DFT results

## Rb2GeClBr5 [I4mm]
DFT (PBEsol) results
E$_{form}$: -1.3 eV/atom

## MgLiCuSiSTe3 [P1]
HSE06 hybrid DFT results
E$_{form}$: -0.7 eV/atom

## O$_6$PbV$_2$ [P$\bar{3}$1m]
r2SCAN meta-GGA results
E$_{form}$: -2.3 eV/atom
lab value: O6PbV2 (Pnma): formation enthalpy = -1842 kJ/mol, or -2.121 eV/atom (room-temperature solution calorimetry)

## Ca$_3$Ga$_3$PdSn$_2$ [P$\bar{6}$2m]
AM05 results
remark: doubtful: it includes the strain energy of another functional's geometry
E$_{form}$: -0.6 eV/atom